compound	symmetry	experiment	theory	remark	result
digallium pentatelluride	I4/m	Ga2Te5 (I4/m): smallest direct gap = 1.36 eV (film, optical absorption corrected for scattering)	DD-RSH-CAM with spin-orbit coupling	-	theoretical band-gap energy 1.48 eV
Li₂NiSnO₄	I-4m2	-	DFT (r2SCAN)	-	E_form -1.83 eV atom⁻¹
LaV₃O₉	P2₁/m	-	HSE06 with spin-orbit coupling where it matters, over all directions	-	electron effective mass 2.90 m₀
Cu6VWSe8	F-43m	-	r²SCAN+rVV10	-	shear modulus μ 18 GPa; modulus of elasticity 48 GPa
Ca₃V₄O₁₃	C2/c	-	DFT (r2SCAN)	-	E_form -2.89 eV atom⁻¹
Ti5Ir	C2/m	-	DFT (r2SCAN)	-	average surface energy of the equilibrium crystal shape 2.12 J m-2; Wulff area fraction of the main facet family 16 %; equilibrium crystal shape (ECS) flatness 1.02; elongation of the Wulff shape 1.06; sphericity of the Wulff shape 0.96; ΔE_f (5 nm particle) -0.151 eV atom⁻¹
BiSbTe3	R3m	-	hybrid DFT (HSE06)	without spin-orbit coupling	theoretical band-gap energy 0.43 eV
Cu7Cr8SbO32	P-1	-	r²SCAN+U	the magnetic order is undecided	site magnetic moment (max.) 0.64 Bohr magnetons; magnetization 0.08 T; magnitude of the spin polarisation P at the Fermi energy 100 %; energy gain of the FM state over the most stable alternative spin configuration 1 meV per magnetic atom